Calculated properties

Q: What does DFT (PBEsol) give for Cs2BiPb3 [R-3m]?
A: The volume is 37 Å3/atom.

Q: What does DFT (PBEsol) give for tetragonal Zr2NbO6 [I4/mmm] ((110) in-plane biaxial strain of +3.6%)?
A: The unit-cell edge length a is 3.599 Å, the lattice parameter c is 15.54 Å, the ρ_calc is 6.135 g cm⁻³, the average nearest-neighbour interatomic distance is 2.209 Å, the min. Zr–1NN distance is 2.225 Å and the maximum distance from Zr to its first-shell neighbors is 2.231 Å.

Task: estimate the PET-MAD-S 1.6 (machine-learned potential) result for tetragonal BaKI3 [P4/mbm].
Answer: volume 54 Å3/atom

Q: What does rev-vdW-DF2 give for monoclinic ordered MoSe0.75Te1.25 [Pm] (under an applied pressure of 8 GPa)?
A: The volume is 21 Å3/atom.

Q: What does DFT-LDA give for rhombohedral TiSi3O8 [R3m] (strained +3.38% in shear between [0001] and [1-100])?
A: The calculated Eg is 4.2 eV.

Q: What does MACE-MPA-0 (machine-learned potential) give for tetragonal CdBe3O4 [I-42m]?
A: The second-order elastic constant C44 is 107.1 GPa, the Poisson's ratio (Voigt–Reuss–Hill average) is 0.296, the isotropic aggregate VP is 7.564 km s⁻¹, the S-wave velocity of the polycrystalline material is 4.073 km s⁻¹ and the Debye temperature derived from elastic moduli is 649.9 K.

Q: What does DFT (PBEsol) give for scheelite-type WSrO4 (under an applied pressure of 5 GPa)?
A: The unit-cell edge length a is 5.317 Å, the lattice parameter c is 11.52 Å, the ρ_calc is 6.842 g cm⁻³, the average nearest-neighbour interatomic distance is 1.901 Å, the min. O–1NN distance is 1.782 Å and the maximum distance from O to its first-shell neighbors is 1.782 Å.
Experimentally, WSrO4 (scheelite, I41/a) at ambient pressure has a density of 6.35 g/cm³ (calculated from X-ray cell). Experimentally, WSrO4 (tetragonal, I41/a) at ambient pressure has a = 5.411, c = 11.924 Å.

Q: What does DFT (PBE) give for α-KBH4 [F-43m] (remark: without LO-TO splitting)?
A: The maximum zone-center phonon frequency (no LO-TO splitting) is 2344 cm⁻¹.
Experiment gives KBH4 (rock salt type, face-centred cubic, Fm-3m) a highest zone-centre phonon of 2305 cm⁻¹ (powder, Raman spectroscopy).

Q: What does r2SCAN+D3(BJ) give for AgAl [P-6m2]?
A: The average DOS within approximately ±0.2 eV of the Fermi level is 0.216 states/eV per atom and the Fermi velocity averaged over the Fermi surface is 10.01 10⁵ m/s.

Task: estimate the BLYP result for cubic Ni2CoMo [F-43m].
Answer: average DOS within approximately ±0.2 eV of the Fermi level 1.157 states/eV per atom, Fermi velocity averaged over the Fermi surface 1.891 10⁵ m/s, DOS spin polarization near EF 20.89 % and maximum local spin moment 0.699 Bohr magnetons

Task: estimate the rigid-ion Morse (force field) result for Sr3Ti2SnO9 [P4/mmm] (+4.5% biaxial strain in the (001) plane, other dimensions held).
Answer: strain energy per atom 50.65 meV/atom and average in-plane stress (tensile positive) 12.70 GPa

Q: What does MACE-MPA-0 (machine-learned potential) give for orthorhombic ordered RuGe0.5Si0.5 [Pmc21]?
A: The E_f is -0.4 eV/atom.

Q: What does DFT (r2SCAN) give for a freestanding sheet of InS?
A: The ionisation energy is 6.6 eV.

Task: estimate the DFT-LDA result for trigonal PtS2 [P-3m1] ([1-100] axis strained uniaxially by +0.8%) (remark: without LO-TO splitting).
Answer: maximum zone-center phonon frequency (no LO-TO splitting) 354 cm⁻¹
As measured, PtS2 (P-3m1) has a highest zone-centre phonon of 343 cm⁻¹ (film, Raman).

Q: What does MACE-MPA-0 (machine-learned potential) give for hexagonal diamond Si [P63/mmc] (-1.5% biaxial strain in the (0001) plane)?
A: The minimum optical phonon frequency ω_min at the Γ point (imaginary modes negative) is 132.8 cm⁻¹.

Q: What does DFT (PBEsol) give for a freestanding sheet of ordered W0.5Mo0.5O3 (remark: doubtful)?
A: The ionisation energy is 8.7 eV.

Task: estimate the revTPSS result for tetragonal Cu4PtNiCo2 [P4mm].
Answer: volume 12 Å3/atom

Task: estimate the DFT (PBEsol) result for a freestanding sheet of As4Se4BrClI2 (εxx = +2.25%, other strain components zero, x ∥ shortest lattice vector) (remark: doubtful: the k-points may have missed a band edge, or a crossing of bands).
Answer: calculated Eg 1.2 eV

Q: What does r2SCAN+rVV10 give for monoclinic ordered GeSe0.75Te0.25 [Pm] ((001) in-plane biaxial strain of -3%)?
A: The volume is 24 Å3/atom.

Q: What does DFT (r2SCAN) give for cubic FeTiSr2O6 [Fm-3m] ([110] axis strained uniaxially by +3%) (remark: doubtful)?
A: The average DOS within approximately ±0.2 eV of the Fermi level is 0.142 states/eV per atom, the DOS spin polarization near EF is 99.96 %, the maximum local spin moment is 3.410 Bohr magnetons and the strain energy per atom is -23.09 meV/atom.

Task: estimate the MACE-MPA-0 (machine-learned potential) result for LuNbO4 [P-4m2] (at 8 GPa).
Answer: volume 11 Å3/atom

Q: What does DFT (PBE) give for MoCrS6 [Fm-3m]?
A: The average DOS within approximately ±0.2 eV of the Fermi level is 0.880 states/eV per atom, the DOS spin polarization near EF is 21.53 % and the maximum local spin moment is 1.379 Bohr magnetons.

Q: What does GFN1-xTB (tight binding) give for WS3 [Pm-3m] (at 3 GPa)?
A: The volume is 25 Å3/atom.

Q: What does DFT (PBEsol) give for MgZnSe2 [P3m1] (+0.75% uniaxial strain along [0001])?
A: The minimum optical phonon frequency ω_min at the Γ point (imaginary modes negative) is 49.96 cm⁻¹ and the direction-averaged optical dielectric constant is 5.983.

Q: What does DFT (PBE) give for a sheet of CrPTe4?
A: The average DOS within approximately ±0.2 eV of the Fermi level is 0.285 states/eV per atom, the DOS spin polarization near EF is 26.85 % and the maximum local spin moment is 2.638 Bohr magnetons.

Q: What does MACE-MPA-0 (machine-learned potential) give for CoSb3 [Im-3] (+1% uniaxial strain along [111])?
A: The volume is 24 Å3/atom.
When unstrained CoSb3 (Im-3) is measured, the volume is 23.05 Å³/atom (diffraction).

Task: estimate the DFT (PBE) result for Mg6CdZnO8 [P4/mmm].
Answer: unit-cell edge length a 4.364 Å, lattice parameter c 8.680 Å, ρ_calc 4.537 g cm⁻³, average nearest-neighbour interatomic distance 2.121 Å, min. O–1NN distance 2.022 Å and maximum distance from O to its first-shell neighbors 2.318 Å

Q: What does DFT (PBEsol) give for orthorhombic Nb2CN [Pmmn]?
A: The maximum distance from Nb to its first-shell neighbors is 2.254 Å.

Q: What does DFT (PBE) give for tetragonal Zn2SnMgO4 [P-42m] (under an applied pressure of 4 GPa) (remark: doubtful)?
A: The hole effective mass mh* harmonically averaged over directions is 1.709 m_e.

Q: What does PET-OMat-S (machine-learned potential) give for beta1-Ni3Si ((001) in-plane biaxial strain of -1%)?
A: The strain energy per atom is 2.257 meV/atom and the average in-plane stress (tensile positive) is -3.413 GPa.

Q: What does DFT (PBEsol) give for AlB2-type HfB2 [P6/mmm] ((0001) in-plane biaxial strain of +2.4%) (remark: without LO-TO splitting)?
A: The maximum zone-center phonon frequency (no LO-TO splitting) is 734 cm⁻¹.

Q: What does DFT (PBE) give for hexagonal ScGa2N3 [P63mc] (+2.4% strain along the [11-20] axis, no transverse cell relaxation)?
A: The strain energy per atom is 5.870 meV/atom and the uniaxial stress (tension positive) is 6.016 GPa.